Calculated properties

| Compound | Space group | System | Theory | Remark | top zone-centre optical mode [cm-1] | expt. |
|---|---|---|---|---|---|---|
| NaAgAl2S4 | I-4 | -1% biaxial strain in the (001) plane | HISS | without LO-TO splitting | 456 | - |
| rhombohedral ordered Mg0.4Hg0.2Zn0.4Te | #160 | external pressure of 1 GPa | PET-OMAD-S (machine-learned potential) | without LO-TO splitting | 286 | - |
| tetragonal LuOsSi3 | #107 | in the unit cell of LaOsSi3 | optPBE-vdW | without LO-TO splitting | 379 | - |
| tetragonal AgCuPbSiTe4 | #82 | - | PET-OMat-S (machine-learned potential) | without LO-TO splitting | 325 | - |
| hexagonal Ti6ZnSn2 | #189 | - | PET-MAD-S 1.6 (machine-learned potential) | doubtful: it relaxed to a cell whose proportions differ from the given one's by over 8%; without LO-TO splitting | 286 | - |
| cubic gallium antimonide | - | applied [110]–[001] shear of +6.75% | DFT (PBEsol) | without LO-TO splitting | 222 | unstrained GaSb (zinc blende, F-43m): highest zone-centre phonon = 225.6 cm⁻¹ (Raman scattering) |
| orthorhombic Cs2AuAs | #63 | - | PET-MAD-S 1.6 (machine-learned potential) | without LO-TO splitting | 200 | - |
| AgBiOSe | P4/nmm | -1.5% biaxial strain in the (110) plane | DFT (r2SCAN) | without LO-TO splitting | 417 | - |
| orthorhombic ordered Cd0.5Zn0.5Se0.5Te0.5 | #24 | external pressure of 8 GPa | DFT (PBEsol) | without LO-TO splitting | 255 | - |
| triclinic BaAu2SiTe3Se | #1 | -0.8% [100] uniaxial strain | DFT (r2SCAN) | without LO-TO splitting | 385 | - |
| chalcopyrite cadmium tin arsenide | #122 | - | DFT-LDA | doubtful: differences from other cells or methods may come from unequal k-meshes, smearings or other settings; without LO-TO splitting | 227 | - |
| monoclinic AlPO4 (aluminium phosphate) | #4 | +1.2% (001) biaxial strain | HISS | without LO-TO splitting | 1312 | - |
| tetragonal ordered NaIn0.5Ga0.5S2 | #82 | - | DFT (PBEsol) | without LO-TO splitting | 352 | - |
| cubic LiPtAl2 | #225 | - | PET-OMAD-S (machine-learned potential) | without LO-TO splitting | 418 | - |
| monoclinic Ca2N2F | #15 | +2% (001) biaxial strain | DFT (r2SCAN) | without LO-TO splitting | 1230 | - |
| monoclinic HfTi2O6 | #8 | - | DFT (PBEsol) | without LO-TO splitting | 787 | - |
| monoclinic Sr2AgAuO4 | #12 | +0.5% (100) biaxial strain | PET-OMat-S (machine-learned potential) | without LO-TO splitting | 534 | - |
| tetragonal Zr2AgAl | #123 | - | PET-OMAD-S (machine-learned potential) | without LO-TO splitting | 320 | - |
| orthorhombic ordered PbHf0.5Ti0.5O3 | #44 | - | hybrid DFT (HSE06) | without LO-TO splitting | 808 | - |
| monoclinic ordered La3N2Se0.5S0.5 | #12 | - | DFT (PBEsol) | without LO-TO splitting | 370 | - |
| orthorhombic KAu2 | #74 | - | DFT (PBEsol) | without LO-TO splitting | 145 | - |
| trigonal NbTi2SiC4 | #156 | - | hybrid DFT (HSE06) | without LO-TO splitting | 720 | - |
| CdHg2Zn2Se5 | R3m | on the lattice of CdHg2Zn2S5 | Stillinger-Weber (force field) | without LO-TO splitting | 355 | - |
| monoclinic Cu2HgSiSTe2Se | #8 | applied [001]–[010] shear of +2.4% | DFT (PBEsol) | without LO-TO splitting | 440 | - |